Compound & Space group & System & Theory & Remark & Result & experiment \\
\hline
Si2S3Se & P1 & Cm order & r²SCAN+D3(BJ) & - & volume 25.2 Å³ per atom & - \\
Ag$_{6}$Cu$_{2}$Zn & Fmmm, no. 69 & - & r2SCAN meta-GGA & - & density 9.932 g/cm³; mean distance to the nearest neighbour 2.690 Å; lattice constant a 4.077 Å; lattice constant b 11.34 Å; lattice constant c 12.15 Å; mean distance from the Ag site to its 12 nearest neighbours 2.832 Å & - \\
rutile GeO$_{2}$ & - & - & r2SCAN meta-GGA & - & density 6.197 g/cm³; mean distance to the nearest neighbour 1.881 Å; lattice constant a 4.414 Å; lattice constant c 2.878 Å; mean distance from the Ge site to its 6 nearest neighbours 1.891 Å & density 6.239 g/cm³ (α, tetragonal, 293 K), a = 4.394, c = 2.852 Å (rutile) \\
AuPd$_{3}$Ti$_{4}$ & Pm, no. 6 & - & HSE06 hybrid DFT & - & density of states within about 0.2 eV of the Fermi level 0.475 states/eV per atom; spin polarisation near the Fermi level 7.93 %; largest spin moment on one atom 1.107 μB & - \\
AlO$_{3}$Sc & R-3c, no. 167 & - & r2SCAN meta-GGA & - & volume 9.4 Å³ per atom & AlO3Sc (Pnma): volume 9.30 Å³/atom (293 K, diffraction) \\
Zr3Pt2NiSi3 & Imm2 & on the lattice of Ti3Pt2NiSi3 & SCAN & - & mean electron mass 0.94 electron masses & - \\
ClCsSe$_{3}$ & R3m, no. 160 & - & AM05 & - & volume 43.1 Å³ per atom & - \\
AsGaO$_{4}$ & P2$_{1}$/c, no. 14 & - & DFT (PBEsol) & - & transverse speed of sound in a polycrystal 4.409 km/s; elastic Debye temperature 685.4 K & - \\
Fe$_{3}$Ir$_{3}$Pd & Cmcm, no. 63 & - & r2SCAN meta-GGA & - & longest distance from Pd to its first shell of neighbours 2.748 Å & - \\
FeCo4Ga5 & P4/mmm & - & DFT-LDA & - & density of states within about 0.2 eV of the Fermi level 0.775 states/eV per atom; spin polarisation near the Fermi level -28.08 %; largest spin moment on one atom 1.619 μB & - \\
CNb$_{2}$Se$_{2}$ & R-3m, no. 166 & relaxed from R-3m & rVV10 & - & volume 17.9 Å³ per atom & - \\
Cl$_{6}$HgSi & R-3, no. 148 & - & r²SCAN-L & - & mean electron mass 0.50 electron masses & - \\
PbMgSn3Se2Te3 & Amm2 & +1% biaxial strain in the (001) plane & PET-OMat-S (machine-learned potential) & - & volume 31.1 Å³ per atom & - \\
HgPb$_{2}$SSe$_{2}$ & Cmc2$_{1}$, no. 36 & - & DFT (PBEsol) & - & elastic Debye temperature 164.6 K & - \\
Cu$_{2}$O$_{2}$Sr & I4$_{1}$/amd, no. 141 & (001) biaxial strain, ε = -1% & DFT (PBEsol) & - & computed band gap 1.69 eV & unstrained Cu2O2Sr (I41/amd): band gap 3.3 eV \\
Au$_{5}$Fe$_{2}$Si & Pbam, no. 55 & - & HSE06 hybrid DFT & not the ground state & computed band gap 0.00 eV & - \\
HfS$_{3}$SeSn & Pm, no. 6 & - & vdW-DF2 & doubtful: this method may have relaxed the cell to another structure than the given one & computed band gap 0.00 eV & - \\
Pt$_{7}$Sc & Fm-3m, no. 225 & - & PET-OMAD-S (machine-learned potential) & - & energy of formation -0.53 eV per atom & - \\
Ga$_{4}$SSe$_{3}$ & P6$_{3}$mc, no. 186 & pressurized to 4.5 GPa & r²SCAN+D3(BJ) & - & mean electron mass 0.36 electron masses & - \\
MgNTi$_{2}$ & C2/m, no. 12 & lattice parameters set to MgZr$_{2}$N values & r2SCAN meta-GGA & - & density of states within about 0.2 eV of the Fermi level 0.769 states/eV per atom; mean Fermi velocity 2.634 10⁵ m/s & - \\
Ag$_{3}$C$_{6}$FeN$_{6}$ & P-31m, no. 162 & - & WC & doubtful: it includes the strain energy of another functional's geometry & energy of formation 0.47 eV per atom & - \\
MoCr2Ge & Ama2 & -1% biaxial strain in the (010) plane & DFT-LDA & - & density of states within about 0.2 eV of the Fermi level 0.699 states/eV per atom & - \\
C$_{4}$H$_{10}$N$_{4}$S$_{2}$ & P-1, no. 2 & pressurized to 4 GPa & rVV10 & - & volume 8.4 Å³ per atom & - \\
Mg2ZnBN3 & P63/mmc & -2.25% biaxial strain in the (0001) plane, other dimensions held & HSE06 hybrid DFT & - & mean distance to the nearest neighbour 1.718 Å; shortest distance from Mg to its first shell of neighbours 2.070 Å; longest distance from Mg to its first shell of neighbours 2.086 Å & - \\